Calculations on Ti<sub>3</sub>S<sub>2</sub>Se<sub>2</sub>Te<sub>2</sub> (space group P3m1, trigonal) with r2SCAN+D3(BJ) yield a N(E) within ~0.2 eV of E<sub>F</sub> of 0.523 states/eV per atom.
With GGA-PBEsol, we obtain for Ga3AlN4 (space group P3m1) (+0.8% uniaxial strain along [0001]) an effective mass of electrons of 0.20 mₑ.
Calculations on Ti2Nb2AgCu5 (space group P4mm) with PET-OMat-S (machine-learned potential) yield a mean atomic volume of 14.9 Å^3/atom.
Calculations on PdPt<sub>6</sub>Sn<sub>4</sub> (space group P3m1, trigonal) with GGA-PBEsol yield a calculated band-gap energy of 0.00 eV.
With r²SCAN, we obtain for α-Ta<sub>2</sub>C (space group P-3m1, trigonal) (shear strain of +2.25% between the [1-100] and [0001] directions) an average Fermi velocity of 4.588 10⁵ m/s, a strain energy E<sub>s</sub> of 2.986 meV per atom and a τ of 2.863 GPa.
With GGA-PBEsol, we obtain for Ti2PdNiSi4 (space group Pm) (-2.4% uniaxial strain along [010]) a mean atomic volume of 13.4 Å^3/atom.
Calculations on SrPd4O8 (space group R-3m) (-1.5% biaxial strain in the (0001) plane) with GGA-PBEsol yield a mean atomic volume of 14.6 Å^3/atom.
Calculations on Mg<sub>2</sub>HfO<sub>4</sub> (space group C2/m, monoclinic) with GGA-PBEsol yield a mean atomic volume of 12.7 Å^3/atom.
With MACE-MPA-0 (machine-learned potential), we obtain for PbMgLa2O5 (space group Immm) a frequency of the lowest Γ-point optical mode (negative values denote imaginary frequencies) of -138.7 cm⁻¹.
Calculations on Cu<sub>2</sub>ZnGaTe<sub>4</sub> (space group C2, monoclinic) with r2SCAN+SOC (remark: doubtful: it includes the strain energy of another functional's geometry) yield a ΔE relative to the I-42m configuration of -0.446 meV per atom.
Calculations on Cs<sub>2</sub>PbF<sub>2</sub>Br<sub>4</sub> (space group C2/m, monoclinic) with r²SCAN yield an effective mass of electrons of 0.69 mₑ.
With GGA-PBEsol, we obtain for TaW<sub>7</sub> (space group P4/mmm, tetragonal) ((100) biaxial strain, ε = +2%) a mean atomic volume of 16.3 Å^3/atom.
Calculations on TiSn3S7Se (space group R3m) (-2% uniaxial strain along [0001]) with WC yield a harmonic mean of the directional hole effective masses of 0.836 mₑ.
With r²SCAN, we obtain for NbMnPd6 (space group P4/mmm) (at 10 GPa) a shear sound speed (polycrystalline) of 2.965 km s⁻¹ and a θ<sub>D</sub> from the mean sound velocity of 406.2 K.
Calculations on Fr<sub>3</sub>KBr<sub>4</sub> (space group Cmmm, orthorhombic) (uniaxial strain ∥ [010]: -1.5%) with HSE yield a lattice constant a of 10.38 angstrom, a unit-cell parameter b of 14.39 angstrom, a c-axis lattice parameter of 5.170 angstrom, a ρ of 4.420 g/cm3, a mean NN distance of 3.542 angstrom and a smallest first-neighbour distance of potassium of 3.434 angstrom.
With GGA-PBEsol, we obtain for tetragonal ZnV<sub>2</sub>O<sub>4</sub> ((001) biaxial strain, ε = +1%) a N(E) within ~0.4 eV of E<sub>F</sub> of 0.642 states/eV per atom, a largest single-site spin moment (m<sub>max</sub>) of 1.532 μB, a strain energy E<sub>s</sub> of 1.496 meV per atom and an average in-plane stress (σ<sub>xx</sub> + σ<sub>yy</sub>)/2 (tensile > 0) of 2.438 GPa. Experimentally, unstrained ZnV2O4 (I41/amd) has an ordered moment of 0.65 μB (for V, 1.8 K, neutron powder diffraction).
With r2SCAN+D3(BJ), we obtain for C<sub>12</sub>H<sub>14</sub>N<sub>4</sub>O<sub>6</sub>Cd (space group P-1, triclinic) a formation energy of -0.45 eV atom⁻¹.
Calculations on MgPtGa (space group P-62m, hexagonal) with SCAN+rVV10 yield a reflectance at 589 nm of 71.03 %, a refractive index at 589 nm of 2.268, an extinction coefficient k at 589 nm of 4.543, a refractive index at 193 nm of 1.132 and an extinction coefficient k at 193 nm of 1.729.
Calculations on In<sub>5</sub>GaAlP<sub>7</sub> (space group R3m, rhombohedral) (ε<sub>biax</sub> = +2.4% in the (0001) plane, all other strains zero) with HSE yield a calculated band-gap energy of 1.24 eV.
Calculations on Gd<sub>4</sub>SnPTe<sub>2</sub> (space group P2/m, monoclinic) with GGA-PBEsol yield a mean atomic volume of 27.6 Å^3/atom.
With LDA+U, we obtain for LuScCu2O2Se2 (space group P4mm) a mean atomic volume of 14.4 Å^3/atom.
Calculations on PdPt<sub>4</sub> (space group C2/m, monoclinic) with SevenNet-l3i5 (machine-learned potential) yield a polycrystalline shear modulus in the Voigt-Reuss-Hill approximation of 58.83 GPa, an E<sub>VRH</sub> of 162.9 GPa, a Poisson's ratio (Voigt–Reuss–Hill average) of 0.384, a longitudinal wave velocity of the polycrystalline aggregate of 4.076 km s⁻¹, a shear sound speed (polycrystalline) of 1.768 km s⁻¹ and a θ<sub>D</sub> from the mean sound velocity of 237.7 K.
Calculations on α-SnSe (space group Pnma) with MS2 yield an effective mass of electrons of 0.20 mₑ.
Calculations on Mn<sub>3</sub>Sn (space group Pm-3m, cubic) with PET-OMat-S (machine-learned potential) (remark: not the ground state) yield a polycrystalline shear modulus in the Voigt-Reuss-Hill approximation of 114.0 GPa, an E<sub>VRH</sub> of 289.2 GPa, an elastic stiffness constant C<sub>11</sub> of 312.3 GPa, an elastic stiffness constant C<sub>12</sub> of 155.4 GPa, an elastic stiffness constant C<sub>44</sub> of 146.5 GPa and a Poisson's ratio (Voigt–Reuss–Hill average) of 0.268.